DFT results

GGA-PBEsol gives Au6Mn5 [Immm, No. 71] a density of states within about 0.4 eV of the Fermi level of 0.560 states/eV per atom, a spin polarisation near the Fermi level of 1.56 % and a largest spin moment on one atom of 3.744 μB. HSE06 hybrid DFT gives Te [Pm-3m, No. 221] a volume of 31.5 Å³/atom. In experiments on Te (P3121), the volume is 34.00 Å³/atom (diffraction).